Simulation summary

formula  symmetry  system  method  remark  ionization potential [eV]  expt.
ZnTe (zinc telluride)  -  (110) facet, 10.7 Å thin film  DFT-PBE  -  5.11  ionisation energy 5.75 eV ((110) face)
(112̄0) trigonal Cd₂SeTe surface  P3m1  6.8 Å thin film  hybrid DFT (HSE06)  -  6.14  -
hexagonal Ga₂SeS  P6₃mc  ultrathin sheet, 2L  HSE06@PBE  doubtful  5.91  -
monoclinic Ga₂TeSe  Cm  ultrathin sheet, 2L  PBE+D3(BJ)  doubtful  4.70  -
(001) alpha-cristobalite germanium dioxide surface  -  5.5 Å thin film  HSE06@PBE  -  9.57  -
CaSrO4  I422  (100) surface, 12.1 Å film  r²SCAN+D3(BJ)  -  3.97  -
orthorhombic BN (boron nitride)  Fmm2  ultrathin sheet, 4L  hybrid DFT (HSE06)  -  6.50  -
InAl2N3  P3m1  (11-20) surface, 9.8 Å film  PBE+D3  -  5.13  -
cubic LiH (lithium hydride)  Fm3̄m  (001) facet, 16.1 Å thin film  rSCAN  -  4.35  -
Janus SnSSe  -  ultrathin sheet, 3L  PBE+D3(BJ)  doubtful  5.65  -
(112̄0) trigonal SnGe₂SSe₂ surface  P3m1  4.0 Å thin film  DFT-PBEsol  -  4.88  -
InGaAs2  -  (100) film, about 12 Å thick ({11-20} on the underlying hexagonal axes)  DFT-PBEsol  -  5.00  -
(110) zinc-blende aluminum phosphide surface  F4̄3m  3.9 Å thin film  revPBE+D3(BJ)  -  6.12  -
orthorhombic Sb₂Se₃ (antimony selenide)  Pnma  ultrathin sheet, 3L  PBE+D2  -  4.96  Sb2Se3 (orthorhombic, Pbnm setting, Pnma): ionisation energy 5.13 eV ((100) face, XPS valence band edge and secondary electron cut-off)
Sc₂Sb₂Se₃STe₂  -  ultrathin sheet  DFT-PBE  doubtful  6.01  -
GaP  -  (110) film, about 10 Å thick, with As for the outermost P  HSE06@PBE  -  5.40  -
SrH₂ (strontium hydride)  -  (111) thin film, ca. 10 Å thick, outermost hydrogen exchanged for bromine  hybrid DFT (HSE06)  -  7.32  -
GaCl2  Pnna  (001) surface, 9.5 Å film  DFT-PBEsol  -  6.95  -
trigonal ScAlSe₃  P3m1  ultrathin sheet, 1 ML  DFT (LDA)  doubtful  4.46  -
rhombohedral ZnTiSb₂  R3m  ultrathin sheet, 2L  DFT (LDA)  doubtful  4.68  -
B2PN  -  sheet  DFT-PBEsol  -  4.85  -
GeSe₂ (germanium diselenide)  -  ultrathin sheet  hybrid DFT (HSE06)  -  5.62  -
(100) orthorhombic PbGeSSe surface  Pmn2₁  8.0 Å thin film  DFT-PBE  -  4.59  -
SiO2  Pna21  (100) surface, 10.2 Å film  DFT (LDA)  -  7.20  SiO2 (amorphous): ionisation energy 9.4 eV
(010) orthorhombic In₂GaSb₃ surface  Imm2  13.5 Å thin film  HSE03  -  4.70  -
ZrSn₂S₆  -  P_S center (next to 1 Sn and 2 Zr) in a sheet, doped with 8.33% phosphorus  DFT (r2SCAN)  -  6.44  -
(112̄0) rhombohedral MgSnSSe surface  R3m  5.9 Å thin film  HSEsol  -  5.31  -
(112̄0) rhombohedral Al₅PAs₄ surface  R3m  6.0 Å thin film  DFT-PBE  -  5.39  -
InSb (indium antimonide)  -  (110) facet, 14.1 Å thin film  PBE+D3  -  4.52  ionisation energy 4.77 eV (single crystal, (110) face, photoelectric threshold)
(112̄0) wurtzite indium arsenide surface  -  4.3 Å thin film  DFT-PBEsol  -  5.32  InAs (F-43m): ionisation energy 5.3 eV (photoemission threshold)
(112̄0) rhombohedral Al₅P₃As₂ surface  R3m  7.9 Å thin film  TPSS  -  5.65  -
(112̄0) rhombohedral Al₂NP surface  R3m  8.7 Å thin film  DFT-PBE  -  5.03  -